Computed values

crystal, symmetry, system, method, volume [Å³/atom], experiment
ordered Zr0.5Ti0.5O2, Cmmm, -, LDA, 11.3, -
PbSi5C6, P31m, -, WC, 11.4, -
KLaHfTiO6, F-43m, P = 3 GPa, GGA-PBEsol, 12.4, -
1T-PdS2, -, -, LDA, 15.9, PdS2 (Pbca): volume 18.99 Å³/atom (diffraction)
NiAs-type MgSe, P6_3/mmc, -, GGA-PBE, 20.9, -
In4BP5, Cm, (001) in-plane biaxial strain of +1%, PET-OMAD-S (machine-learned potential), 22.3, -
zinc-blende CdS, -, uniaxial [001] strain of -1%, r²SCAN, 25.3, unstrained CdS (F-43m): volume 24.81 Å³/atom (diffraction)
ZnI2O6, P2_1, (001) in-plane biaxial strain of -0.75%, r²SCAN, 14.6, -
BiInN2, P4/mmm, -, GGA-PBEsol, 15.2, -
NaTaS3, R3m, P = 2 GPa, MS2, 22.3, -
ordered Ba0.5Sr0.5F2, P4/mmm, -, LDA, 16.6, -
NbN, Fm-3m, at 4.5 GPa, GGA-PBE, 10.9, NbN (Fm-3m) at ambient pressure: volume 10.47 Å³/atom (diffraction)
B2 InRh, -, -, PET-MAD-S 1.6 (machine-learned potential), 16.5, volume 16.32 Å³/atom (diffraction)
NbSi2, P6/mmm, -, GGA-PBE, 14.9, NbSi2 (P6222): volume 14.60 Å³/atom (diffraction)
In2GaSb3, Imm2, +2.4% uniaxial strain along [100], PET-OMat-S (machine-learned potential), 34.6, -
Si3C, P3m1, -, GGA-PBEsol, 14.8, -
Pb2MgSe2Te, P-3m1, -, PET-MAD-S 1.6 (machine-learned potential), 28.1, -
Ti6ZnSb, P-6m2, P = 7.5 GPa, r²SCAN, 16.1, -
Mn3Ni2Si, Fd-3m, -, GGA-PBE, 12.7, -
ScAlO3, P6_3/mmc, -, MACE-MPA-0+D3(BJ) (machine-learned potential), 10.4, "ScAlO3 (Pnma): volume 9.30 Å³/atom (293 K, diffraction)"
InSn3, Fm-3m, uniaxial [111] strain of -0.8%, MACE-MPA-0 (machine-learned potential), 27.4, -
Al3PAs2, Imm2, -1.5% uniaxial strain along [010], GGA-PBEsol, 21.9, -
LaYO3, P3m1, -, GGA-PBEsol, 14.6, -
BaSrTi2O6, Fm-3m, uniaxial [110] strain of +1%, PET-OMAD-S (machine-learned potential), 12.2, -